| formula | symmetry | case | functional | remark | result | observed |
|---|---|---|---|---|---|---|
| CuSnBi | F-43m | - | PET-OMAD-S (machine-learned potential) | without LO-TO splitting | maximum zone-center phonon frequency (no LO-TO splitting) 108 cm⁻¹ | - |
| KNa2TlBrCl3 | Pm | - | PBEsol | without LO-TO splitting | maximum zone-center phonon frequency (no LO-TO splitting) 171 cm⁻¹ | - |
| TiNbGe | Pmmn | - | PBEsol | - | bulk modulus B_0 154 GPa | - |
| Ta2NbTiS8 | Pmm2 | - | rVV10 | - | lowest zone-center optical phonon frequency (negative if imaginary) 20.15 cm⁻¹ | - |
| InPS2Se2 | C2 | - | AFQMC | - | cohesion energy 3.304 eV atom⁻¹ | - |
| BaCaTiSnO6 | F-43m | - | HISS | doubtful: the cell and its end members may not have kept one structure | enthalpy of mixing ΔH_mix from the Fm-3m end members Ba2TiSnO6 and Ca2TiSnO6 14.06 meV atom⁻¹ | - |
| Hf2NbGa | P4/mmm | - | PBEsol | - | electrical resistivity at 300 K 39.1 μΩ cm | - |
| Sc2TiSiC | P4/mmm | on the lattice of Sc2TiGaC | r2SCAN | doubtful | lowest zone-center optical phonon frequency (negative if imaginary) 109.1 cm⁻¹ | - |
| KAgMgSeS | P-1 | - | HSE06 | - | theoretical bandgap energy 2.98 eV | - |
| SnGe3S4 | Pm | - | r2SCAN+rVV10 | - | theoretical smallest direct gap 1.384 eV | Ge0.75Sn0.25S (Pnma): smallest direct gap 1.43 eV (nanostructure, diffuse reflectance) |
| KGeAs | P63mc | - | PET-OMAD-S (machine-learned potential) | - | lowest zone-center optical phonon frequency (negative if imaginary) 45.99 cm⁻¹ | - |
| CaBi2S4 | R-3m | - | PBEsol+D3 | - | V/N 24.2 Å3/atom | - |
| ZrSnO4 | Cmmm | under an applied pressure of 4 GPa | r2SCAN | - | lowest zone-center optical phonon frequency (negative if imaginary) 106.3 cm⁻¹ | - |
| Ag6Zn | C2/m | - | HISS | - | density of electronic states g(E) within roughly 0.2 eV on either side of the Fermi level 0.238 states/eV per atom | - |
| BaCa2P2 | P-3m1 | - | LDA | - | V/N 28.9 Å3/atom | - |
| IrRhPt10 | C2/m | +4.5% biaxial strain in the (001) plane, other dimensions held | PET-MAD-S 1.6 (machine-learned potential) | without LO-TO splitting | maximum zone-center phonon frequency (no LO-TO splitting) 148 cm⁻¹ | - |
| YSn | Cmcm | - | OFR2 | - | density of electronic states g(E) within roughly 0.2 eV on either side of the Fermi level 0.533 states/eV per atom; mean Fermi velocity ⟨v_F⟩ 4.730 10⁵ m/s | - |
| K2AcScSe4 | P2/m | - | r2SCAN+SOC | - | theoretical smallest direct gap 1.933 eV | - |
| La2AlTe | P4/mmm | - | HISS | - | theoretical bandgap energy 0.00 eV | - |
| InCu | P63/mmc | - | LDA | - | density of electronic states g(E) within roughly 0.2 eV on either side of the Fermi level 0.426 states/eV per atom; mean Fermi velocity ⟨v_F⟩ 10.57 10⁵ m/s | - |
| Cd3ZnSeTe3 | R3m | - | PET-OMAD-S (machine-learned potential) | - | V/N 31.1 Å3/atom | - |
| YNiB2 | Amm2 | - | r2SCAN+rVV10 | - | V/N 13.5 Å3/atom | - |
| W3Mo3Pt2 | P-4m2 | - | SOGGA | - | theoretical bandgap energy 0.00 eV | - |
| PbSnTe2 | R3m | - | SevenNet-0 (machine-learned potential) | - | lowest zone-center optical phonon frequency (negative if imaginary) 40.79 cm⁻¹ | - |